Calculated properties

## Cs2SCl4Br2 (I4/mmm), (101) surface, 11.9 Å film
WC results
calculated minimum direct band gap: 2.308 eV

## Sc4SnC2Se (P-6m2, hexagonal), (11-20) face, slab thickness = 3.4 Å
HSE06 results
remark: doubtful
calculated minimum direct band gap: 0.827 eV

## BaCaCdPAs (Cmc21, orthorhombic), (100) face, slab thickness = 6.5 Å
HSE06 results
calculated minimum direct band gap: 1.002 eV

## MgPbS2 (C2/m)
HSE06 results
calculated minimum direct band gap: 2.525 eV

## CdZnSSe (Pmn21, orthorhombic), (110) face, slab thickness = 14.0 Å
PBEsol results
calculated minimum direct band gap: 1.471 eV
experiment: Cd0.5Zn0.5S0.5Se0.5 (wurtzite, P63mc): band gap = 2.43 eV (film, 300 K, optical transmission)

## Rb4GaI5 (I4, tetragonal), (100) face, slab thickness = 22.5 Å
rev-vdW-DF2 results
calculated minimum direct band gap: 3.163 eV

## sodium tetrafluoroaluminate (NaAlF4) (Cmcm, orthorhombic), (110) face, slab thickness = 3.5 Å
HSE06 results
calculated minimum direct band gap: 8.185 eV

## MgPbSnSe3 (P3m1, trigonal), (11-20) face, slab thickness = 8.3 Å
HSE06 results
calculated minimum direct band gap: 2.180 eV

## CdPo (F-43m), (110) surface, 7.1 Å film
HSE06 results
calculated minimum direct band gap: 1.532 eV

## RbCaBrI2 (P21/m, monoclinic)
HISS results
calculated minimum direct band gap: 5.413 eV
directionally averaged hole effective mass (harmonic mean): 1.830 m₀

## HgZnO2 (R-3m)
HSE03 results
calculated minimum direct band gap: 2.082 eV

## BiGaO3 (Pcca), (001) surface, 5.0 Å film
HSE06 results
calculated minimum direct band gap: 3.625 eV

## CaOBr (C2/m), sheet, 1 layer
HSE06+D3 results
calculated minimum direct band gap: 5.146 eV
directionally averaged hole effective mass (harmonic mean): 0.800 m₀

## InGaF6 (R-3, rhombohedral), (11-20) face, slab thickness = 12.9 Å
HISS results
calculated minimum direct band gap: 6.733 eV

## BeHgZn3Te5 (Imm2, orthorhombic), (100) face, slab thickness = 6.4 Å
N12 results
calculated minimum direct band gap: 1.265 eV

## Sb2SeTe2 (P2/m, monoclinic), two-dimensional (2D) nanosheet, 2-layer slab
HSE06+D3 results
calculated minimum direct band gap: 0.747 eV
experiment: bulk Sb2SeTe2 (alloy, R-3m): band gap = 0.42 eV (98 K, FTIR)

## ZrOTe (P4/nmm, tetragonal)
LDA results
calculated minimum direct band gap: 0.794 eV

## In5Ga3Te2Se6 (Cm), sheet, 1 layer
HSE12s+SOC results
calculated minimum direct band gap: 2.326 eV

## YCuO3 (Pbcm), (010) surface, 18.2 Å film
r²SCAN+rVV10 results
calculated minimum direct band gap: 1.138 eV

## In3Al2P2As3 (Imm2, orthorhombic)
HSE06 results
calculated minimum direct band gap: 1.462 eV

## RbZnP (P63/mmc, hexagonal), (11-20) face, slab thickness = 4.1 Å
LDA results
calculated minimum direct band gap: 0.992 eV

## SrBeAsH (P3m1, trigonal), (11-20) face, slab thickness = 5.9 Å
MS-B86bl results
calculated minimum direct band gap: 1.775 eV

## SrO2 (Immm), (100) surface, 10.5 Å film
PBEsol results
calculated minimum direct band gap: 1.793 eV

## Na4GaI5 (C2/m), (100) surface, 6.6 Å film
LDA results
calculated minimum direct band gap: 2.223 eV

## ScInGa2N4 (C2/m, monoclinic)
TASK results
calculated minimum direct band gap: 2.946 eV

## Ga2SiSe (I-42d, tetragonal), (110) face, slab thickness = 6.0 Å
HSE06 results
calculated minimum direct band gap: 0.895 eV

## Pb2CdSTe2 (P-3m1, trigonal), (11-20) face, slab thickness = 4.3 Å
HSEsol results
calculated minimum direct band gap: 1.938 eV

## Ge3SeTe2 (P3m1, trigonal), (11-20) face, slab thickness = 8.2 Å
LAK results
calculated minimum direct band gap: 1.113 eV

## KAuS3 (C2/c, monoclinic), (001) face, slab thickness = 10.3 Å
AM05 results
calculated minimum direct band gap: 2.246 eV

## HfO2 (C2/m), (010) surface, 11.8 Å film
HSE06 results
calculated minimum direct band gap: 5.450 eV
experiment: bulk HfO2 (phase not stated): smallest direct gap = 5.9 eV

## CsKPdH4 (I-4m2), (100) surface, 9.1 Å film
AM05 results
calculated minimum direct band gap: 2.861 eV

## Cs3RbK2Sb2 (P3m1, trigonal)
PBEsol results
calculated minimum direct band gap: 0.428 eV